Computed values

Experiment gives LiAu3 (Pm-3m) a = 3.973 Å (diffraction). L12 LiAu<sub>3</sub> was studied in DFT-PBEsol, where its lattice constant a equals 3.982 Å, its density equals 15.72 g/cm³, its mean distance to the nearest neighbour equals 2.816 Å and its shortest distance between two atoms equals 2.816 Å.

Within DFT-r2SCAN, Cd<sub>4</sub>SeS<sub>2</sub>Te (No. 25) is found to have a highest zone-centre vibration of the computed cell of 277.5 cm⁻¹ and an energy of mixing from Cd4Se3Te and Cd4S3Te in the Pmm2 structure of 5.285 meV/atom.

Be<sub>6</sub>TeS<sub>5</sub> (No. 8) was studied in DFT-PBEsol, where its volume equals 15.4 Å³ per atom.

Within vdW-DF-C09, Si substituting for N (next to 3 Al and 1 In) in InAlN2 (P3m1) (1 in 18) (remark: doubtful: it includes the strain energy of another functional's geometry) is found to have a substitution energy of 5.12 eV.

Within DFT-HSE06, the (010) surface of Ga2AlAsSb2 (Imm2) (6.4 Å film) is found to have an ionization potential of 5.10 eV.

Mg<sub>Ag</sub> in AgSbTe<sub>2</sub> (No. 166) (1 in 7) was studied in DFT-r2SCAN, where its lattice constant a equals 4.352 Å, its lattice constant c equals 20.89 Å, its mean distance from the doped site to its 6 nearest neighbours equals 2.969 Å and its change in volume per atom equals 0.840 %.

Within DFT-r2SCAN, the (100) surface of theta-Al2O3 (C2/m) (11.6 Å film) is found to have an ionization potential of 7.29 eV.

N<sub>C</sub> (site 1 of 2) in Si<sub>2</sub>CGe (No. 8) (25% N) was studied in AM05, where its density of states within about 0.4 eV of the Fermi level equals 0.152 states/eV per atom.

Within DFT-r2SCAN, a slab model of the (100) surface of Pt<sub>3</sub>Au<sub>2</sub>Cu (about 9 Å thick (on the ordered crystal's own axes), with In for the outermost Au) is found to have a work function of 4.61 eV.

In the lab, bulk Bi2Se3 (tetradymite, R-3m) shows a band gap of 0.27 eV (298 K). Within DFT-PBE, a (100) slab of Bi<sub>2</sub>Se<sub>3</sub> (No. 62) (17.5 Å film) is found to have a calculated band gap of 0.97 eV.

Sn3S2Se4 (R3) was studied in PET-OMat-S+D3(BJ) (machine-learned potential) (remark: without LO-TO splitting), where its top optical phonon equals 294 cm⁻¹.

Within DFT-PBE, Al8P3As5 (Cm) is found to have a calculated widest gap near the Fermi level of 1.430 eV and a calculated gap between filled and empty levels of 1.430 eV.

H<sub>i</sub><sup>0</sup> in PdTaNbS<sub>6</sub> (No. 8) (27-atom cell) was studied in r2SCAN+D3(BJ), where its largest shift of a host atom equals 0.090 Å.

SrCuZnGe<sub>2</sub> (No. 119) was studied in PET-OMat-S (machine-learned potential), where its energy of formation equals -0.38 eV per atom.

Within DFT-PBEsol, Mn<sub>2</sub>Co<sub>21</sub>B<sub>6</sub> (No. 225) is found to have a lattice constant a of 10.28 Å.

Within DFT-PBE, Vac<sub>O</sub><sup>0</sup> (site 2 of 2) in Y<sub>4</sub>AsO<sub>4</sub>Cl (No. 10) (30-atom cell, from the pure elements) is found to have a defect formation energy of 6.28 eV.